Computed values

Calculations on trigonal WMoS3Se (P3m1, trigonal) (at 1 GPa) with PBE+D3(BJ) (remark: without LO-TO splitting) yield a top zone-centre optical mode of 446 cm⁻¹.

With GGA-PBE, we obtain for L10 CoPd (spins alternating (100) planes) a mass density of 10.26 g/cc and a mean nearest-neighbour distance of 2.648 Å.

With GGA-PBE, we obtain for rhombohedral SrGeS3 (R32, rhombohedral) a volume per atom of 24.4 A^3/atom.

With GFN1-xTB (tight binding), we obtain for trigonal SnSi3Ge4 (P3m1, trigonal) a density of states N(E) averaged over approximately EF ± 0.2 eV of 0.102 states/eV per atom.

With LDA, we obtain for monoclinic Ge4SSe3 (Pm, monoclinic) (-1% biaxial strain in the (001) plane) a strain energy per atom of 1.617 meV atom⁻¹ and a direction-averaged in-plane stress σip (positive for tension) of -1.239 GPa.

With LAK, we obtain for zinc-blende SiGe a modulus of rigidity (Hill average) of 65.44 GPa, a Young's modulus (Voigt–Reuss–Hill average) of 154.6 GPa, an elastic tensor component C11 of 147.9 GPa, an elastic tensor component C12 of 47.30 GPa and an elastic tensor component C44 of 78.04 GPa.

With GFN1-xTB (tight binding), we obtain for hexagonal B6N5P (P-6m2, hexagonal) a volume per atom of 10.4 A^3/atom.

With GGA-PBE, we obtain for tetragonal CaMn2Pb2 (I4/mmm, tetragonal) (remark: not the ground state) a magnetic moment of 1.46 μ_B/atom.

Calculations on alpha-quartz SiO2 (+1% biaxial strain in the (11-20) plane) with GGA-PBE yield a volume per atom of 13.6 A^3/atom. In the lab, unstrained SiO2 (P3221) shows a volume of 13.03 Å³/atom (diffraction).

With GGA-PBEsol, we obtain for hexagonal In2GaAlS6 (P-6m2, hexagonal) a volume per atom of 20.7 A^3/atom.

Calculations on Ru3Ga (P63/mmc) with GGA-PBEsol (remark: doubtful: the average over energy may be far from the value at the Fermi level itself, and can even change the other way) yield a density of states N(E) averaged over approximately EF ± 0.2 eV of 1.490 states/eV per atom.

With GGA-PBE, we obtain for hexagonal ZrTiInN (P-6m2, hexagonal) (-0.75% biaxial strain in the (0001) plane) a cell length a of 3.169 Å, a c-axis lattice parameter of 14.67 Å, a mass density of 6.972 g/cc, a mean nearest-neighbour distance of 2.391 Å, a shortest N–X distance (X in the first shell) of 2.108 Å and a longest center-to-vertex distance in the N coordination polyhedron of 2.272 Å.

With PET-OMat-S (machine-learned potential), we obtain for trigonal Co5Pt2Cu (P3m1, trigonal) an elastic tensor component C44 of 63.11 GPa, a Poisson's ratio νH in the Hill approximation of 0.303, a longitudinal acoustic velocity (polycrystalline average) of 4.918 km/s, a shear sound speed (polycrystalline) of 2.614 km/s and a θD^el of 374.8 K.

With GGA-PBE, we obtain for Ti2NbRu4Al (R-3m) (+1.6% biaxial strain in the (11-20) plane, other dimensions held) a mean nearest-neighbour distance of 2.666 Å, a shortest Nb–X distance (X in the first shell) of 2.683 Å and a longest center-to-vertex distance in the Nb coordination polyhedron of 2.709 Å.

With GGA-PBE, we obtain for hexagonal Au2CuSn (P-6m2, hexagonal) a density of states N(E) averaged over approximately EF ± 0.2 eV of 0.349 states/eV per atom and a mean carrier speed at the Fermi energy of 9.211 10⁵ m/s.

Calculations on tetragonal Rb2PdCl4 (P4/mmm, tetragonal) (+1.6% biaxial strain in the (001) plane) with GGA-PBE yield a strain energy per atom of 0.404 meV atom⁻¹ and a direction-averaged in-plane stress σip (positive for tension) of 0.327 GPa.

With r²SCAN, we obtain for orthorhombic Mg3FeSi2O8 (Pmc2_1, orthorhombic) a longest center-to-vertex distance in the Mg coordination polyhedron of 2.204 Å.

Calculations on W2S3Te (Pmc21) (-3.6% uniaxial strain along [100]) with r²SCAN+rVV10 yield a mh* (harmonic average over directions) of 1.103 mₑ.

With HSEsol, we obtain for monoclinic ZrSe2 (P2_1/c, monoclinic) a calculated band-gap energy of 0.95 eV. When ZrSe2 (1T, P-3m1) is measured, the band gap is 1.1 eV.

With HSE06@PBE, we obtain for monoclinic AgP2 (P2_1/c, monoclinic) (+2% biaxial strain in the (001) plane, other dimensions held) a calculated minimum direct band gap of 1.278 eV.

Calculations on Co2AgPd2Si5 (P4mm) with GGA-PBEsol yield an enthalpy of formation of -0.27 eV/atom.

With r²SCAN, we obtain for A15 Nb3Al (Pm-3n, cubic) (-1% biaxial strain in the (110) plane) a volume per atom of 17.3 A^3/atom.

Calculations on tetragonal SnS2 (I4/m, tetragonal) with GGA-PBEsol yield an enthalpy of formation of -0.34 eV/atom. Experiment gives SnS2 (hexagonal, P-3m1) a formation enthalpy of -0.5307 eV/atom (298.15 K).

Calculations on InGaAlAs3 (P3m1) with HSEsol yield a calculated minimum direct band gap of 0.951 eV.

Calculations on tetragonal Be2Cd3S4Te (I-4m2, tetragonal) with GGA-PBEsol yield a θD^el of 239.0 K.

Calculations on triclinic Zn4Sn2SiGeN8 (P1, triclinic) (-3% biaxial strain in the (001) plane) with GGA-PBE yield a volume per atom of 12.0 A^3/atom.

Calculations on trigonal Ba3CaMn4O12 (P-3m1, trigonal) with GGA-PBE (remark: not the ground state) yield an enthalpy of formation of -2.18 eV/atom.

Calculations on Ga3Al3N5P (P3m1) (+1% uniaxial strain along [1-100], other dimensions held) with GGA-PBE yield a density of states N(E) averaged over approximately EF ± 0.4 eV of 0.051 states/eV per atom, a strain energy per atom of 1.002 meV atom⁻¹ and a uniaxial stress (tension positive) of 2.676 GPa.

Calculations on orthorhombic VNbS4 (Cmmm, orthorhombic) (+1% biaxial strain in the (001) plane) with MACE-MPA-0 (machine-learned potential) yield a volume per atom of 19.2 A^3/atom.

Calculations on CdHgCl2Br2 (P21/m) (-1.6% uniaxial strain along [010]) with vdW-DF2 (remark: doubtful) yield a mh* (harmonic average over directions) of 1.169 mₑ.

Calculations on monoclinic W3MoS4Se4 (Pm, monoclinic) (-0.75% uniaxial strain along [010]) with r²SCAN+rVV10 yield a mh* (harmonic average over directions) of 0.758 mₑ.

Calculations on hexagonal SrTaTe3 (P6_3/mmc, hexagonal) with PET-OMat-S (machine-learned potential) yield a volume per atom of 32.0 A^3/atom.